Computed values

| Formula | Symmetry | System | experiment | Method | Remark | Result |
|---|---|---|---|---|---|---|
| cubic rubidium silicofluoride | Fm-3m, #225 | +1% uniaxial strain along [001] | - | HSE06 | - | calculated E_gap 9.10 eV |
| LaAgO2 | R-3m, #166 | - | - | r2SCAN | - | effective mass of electrons 0.77 m_e |
| Li4AgBr5 | I4/mmm | at 2 GPa | - | PBE | - | hole effective mass (harmonic mean over directions) 0.483 m_e |
| K4ClBr3 | Cmmm, #65 | on the lattice of Tl4ClBr3 | - | PBE | - | mean nearest-neighbour distance 3.438 Å; mean K-site bond distance (CN = 14) 3.700 Å |
| TaVO4 | Cmmm | - | - | PBE | - | distance from Ta to its farthest first-shell neighbor 2.011 Å |
| Sr2HfSnO6 | I4/m | -0.5% biaxial strain in the (001) plane | - | PBEsol | - | energy difference ΔE with respect to the unstrained lattice 0.732 meV atom⁻¹; avg. in-plane stress (+ = tension) -1.508 GPa |
| Co2Cu3Al2 | R3m, #160 | -0.5% biaxial strain in the (0001) plane | - | PBEsol | - | lattice parameter a 2.596 Å; lattice parameter c 42.80 Å; mass density 7.226 g/cm^3; mean nearest-neighbour distance 2.505 Å; shortest center-to-vertex distance in the Co coordination polyhedron 2.426 Å; distance from Co to its farthest first-shell neighbor 2.596 Å |
| WMoSe3S | P3m1, #156 | - | - | PBEsol | doubtful: it includes the strain energy of another functional's geometry | enthalpy of formation -0.68 eV/atom |
| tantalum disulphide | - | nanosheet | - | r2SCAN | - | DOS within ~0.2 eV of E_F 0.737 states/eV per atom |
| WMoS4 | P-6m2 | -2% biaxial strain in the (0001) plane | - | PBE+D3(BJ) | - | perpendicular strain ε_⊥ along the (0001) normal 0.677 % |
| Fe4N | Pm-3m | on the lattice of V4N | - | PBEsol | - | mean nearest-neighbour distance 2.110 Å; avg. 1NN shell distance (Fe site) 2.486 Å |
| SnSi5C6 | C2, #5 | +1.6% biaxial strain in the (100) plane | - | HSE06@PBE | - | calculated minimum vertical band gap 2.318 eV |
| SnGeSi2O8 | Immm, #71 | +1.5% shear strain between [001] and [100] | - | PBEsol | without LO-TO splitting | highest optical phonon frequency at Γ 878 cm^-1 |
| cadmium monosulfide | P6_3mc, #186 | - | CdS (wurtzite, P63mc): hole mass 0.8 m_e | r2SCAN | - | hole effective mass (harmonic mean over directions) 0.372 m_e |
| CoIn3 | P6_3/mmc, #194 | - | - | PBEsol | - | mass density 7.283 g/cm^3; mean nearest-neighbour distance 2.566 Å; lattice parameter a 8.602 Å; lattice parameter c 2.871 Å; mean Co-site bond distance (CN = 8) 2.642 Å |
| tetragonal barium metatitanate | P4mm, #99 | - | highest zone-centre phonon 515 cm⁻¹ (single crystal, Raman) | revPBE+U | without LO-TO splitting | highest optical phonon frequency at Γ 558 cm^-1 |
| NaSrLaTeO6 | F-43m, #216 | - | - | PBE | - | lowest zone-center optical phonon frequency (negative if imaginary) -218.5 cm^-1 |
| MoCoAl2 | P4/mmm, #123 | - | - | PBE | - | mean atomic volume 13.5 Å³/atom |
| Zr4AlGe | P-6m2 | - | - | PBEsol | - | mass density 6.622 g/cm^3; mean nearest-neighbour distance 2.817 Å; lattice parameter a 4.839 Å; lattice parameter c 5.744 Å; mean Ge-site bond distance (CN = 11) 2.996 Å |
| TiTaSi2 | R-3m | - | - | PBEsol | - | DOS within ~0.2 eV of E_F 0.603 states/eV per atom; ⟨v_F⟩ 4.047 10⁵ m/s |
| ZnSiN2 | R-3m | -3% biaxial strain in the (0001) plane | - | SevenNet-l3i5 (machine-learned potential) | - | energy difference ΔE with respect to the unstrained lattice 37.32 meV atom⁻¹; avg. in-plane stress (+ = tension) -23.93 GPa |
| Li2PtCd | F-43m | - | - | PBE | without LO-TO splitting | highest optical phonon frequency at Γ 349 cm^-1 |
| SnBi | Cmce | - | - | r2SCAN | - | DOS within ~0.2 eV of E_F 0.503 states/eV per atom |
| InGaB2N4 | Amm2 | - | - | PBEsol | - | hole effective mass (harmonic mean over directions) 0.497 m_e |